Y2BiSbSe6 (space group Pm, No. 6)
functional: WC
electron effective mass m*: 0.57 m₀

FeGa2Si (space group P63/mmc, No. 194), -1.2% biaxial strain in the (0001) plane
functional: vdW-DF3-opt1
average volume per atom: 13.4 A^3/atom

TiW (space group Cmmm, No. 65)
functional: EAM (force field)
average volume per atom: 16.8 A^3/atom

Zr3Mo (space group Cmmm, No. 65)
functional: PET-OMAD-S (machine-learned potential)
heat of formation: 0.03 eV/atom

CaAg2Ge2 (space group I4/mmm, No. 139)
functional: r2SCAN
bulk resistivity at room temperature: 11.7 μΩ·cm

Li2ZnSi (space group F-43m, No. 216)
functional: mTASK
directional harmonic mean hole mass ⟨1/m_h*⟩⁻¹: 0.126 m₀

BaAg2ZnSn (space group Imm2, No. 44)
functional: PBEsol
isotropic aggregate V_P: 3.350 km s⁻¹
polycrystalline transverse sound velocity: 1.623 km s⁻¹
Debye temperature from elastic wave velocities: 188.4 K

Mg4SSe2Te (space group R3m)
functional: PBEsol
heat of formation: -1.14 eV/atom

cubic spinel CdIn2O4, +1% uniaxial strain along [001]
functional: PBE0
calculated minimum direct band gap: 3.307 eV
E(ε) − E(0): 0.415 meV/atom
longitudinal stress in uniaxial tension (+) or compression (−): 0.977 GPa

Cu2TlGaS4 (space group I-4, No. 82)
functional: PBEsol
remark: without LO-TO splitting
top zone-centre optical mode: 324 cm⁻¹

HfAg5 (space group P4/mmm, No. 123)
functional: PBEsol
mean density of states in a window of roughly ±0.4 eV centred on E_F: 0.499 states/eV per atom
ω_max(Γ) of the simulation cell: 175.3 cm⁻¹

InNbO4 (space group P2/c, No. 13), +4.5% shear strain between [100] and [010]
functional: HSE06
calculated minimum direct band gap: 5.093 eV
E(ε) − E(0): 4.361 meV/atom
τ: 2.614 GPa

chalcopyrite ZnSiAs2 (space group I-42d, No. 122), at 3 GPa
functional: vdW-DF-cx
calculated minimum direct band gap: 1.206 eV
expt.: ZnSiAs2 (chalcopyrite, I-42d) at ambient pressure: smallest direct gap 2.12 eV (300 K, A transition, pseudodirect material)

Ba2Pt2SnSbGe4 (space group Amm2)
functional: HSE03+SOC
average volume per atom: 23.4 A^3/atom

SnGe7Si4 (space group P1, No. 1), -0.8% biaxial strain in the (001) plane
functional: r2SCAN
average volume per atom: 22.4 A^3/atom

RuPtCuAl3 (space group I4/mmm)
functional: PET-MAD-S 1.6 (machine-learned potential)
shear modulus (VRH average): 87.76 GPa
Hill-averaged Young's modulus: 223.4 GPa
ω_max(Γ) of the simulation cell: 389.6 cm⁻¹
Voigt-Reuss-Hill Poisson ratio ν_VRH: 0.273
isotropic aggregate V_P: 5.565 km s⁻¹
polycrystalline transverse sound velocity: 3.110 km s⁻¹

Cu3Sn (space group P63/mmc), +3% biaxial strain in the (11-20) plane, other dimensions held
functional: PBEsol
mean density of states in a window of roughly ±0.2 eV centred on E_F: 0.295 states/eV per atom
E(ε) − E(0): 20.13 meV/atom
mean in-plane stress (negative in compression): 7.113 GPa

Ta3NbAsSb3 (space group Cm)
functional: PET-OMAD-S (machine-learned potential)
B_0: 151 GPa

GaBP2 (space group R3m, No. 160)
functional: r²SCAN50
calculated minimum direct band gap: 4.420 eV

ordered Sn1.5Si1.5N4 (space group R-3m, No. 166)
functional: HISS+SOC
remark: without LO-TO splitting
top zone-centre optical mode: 943 cm⁻¹

Pb6HgSe7 (space group I4/mmm, No. 139)
functional: r²SCAN+rVV10
heat of formation: -0.58 eV/atom

Zr2C (space group P-3m1, No. 164)
functional: HSEsol
mean density of states in a window of roughly ±0.2 eV centred on E_F: 0.398 states/eV per atom

NaKTe (space group P-62m, No. 189)
functional: N12
average volume per atom: 36.3 A^3/atom
expt.: NaKTe (Pnma): volume 33.78 Å³/atom (diffraction)

Zr3WN4 (space group Pmm2, No. 25)
functional: vdW-DF-C09
mean density of states in a window of roughly ±0.2 eV centred on E_F: 0.389 states/eV per atom

Cu3N (space group P6322), on the lattice of Ni3N
functional: r2SCAN
lowest Γ-point phonon frequency excluding acoustic modes (imaginary reported as negative): -47.56 cm⁻¹

Mo4Al3 (space group P6/mmm, No. 191)
functional: PBEsol
calculated band gap: 0.00 eV

LuSc3O6 (space group R-3, No. 148)
functional: PBEsol
elastic constant C33: 203.2 GPa
elastic constant C44: 63.41 GPa
Voigt-Reuss-Hill Poisson ratio ν_VRH: 0.268
isotropic aggregate V_P: 6.952 km s⁻¹
polycrystalline transverse sound velocity: 3.911 km s⁻¹
Debye temperature from elastic wave velocities: 554.1 K

2H-WS2, +4.5% shear strain between [0001] and [1-100]
functional: r²SCAN+D3(BJ)
remark: without LO-TO splitting
top zone-centre optical mode: 445 cm⁻¹
expt.: unstrained WS2 (P63/mmc): highest zone-centre phonon 438.3 cm⁻¹ (powder, 300 K, infrared reflectance)

Sc2Cu3RhSi4 (space group C222)
functional: LAK
mean density of states in a window of roughly ±0.4 eV centred on E_F: 0.405 states/eV per atom

ZrWSn2Se3S5 (space group P1, No. 1)
functional: AM05
mean density of states in a window of roughly ±0.4 eV centred on E_F: 0.392 states/eV per atom

HfPd2Au (space group I4/mmm, No. 139)
functional: PET-OMat-S (machine-learned potential)
lowest Γ-point phonon frequency excluding acoustic modes (imaginary reported as negative): 96.24 cm⁻¹

Hf2CSe MAX phase
functional: BLYP
heat of formation: -1.17 eV/atom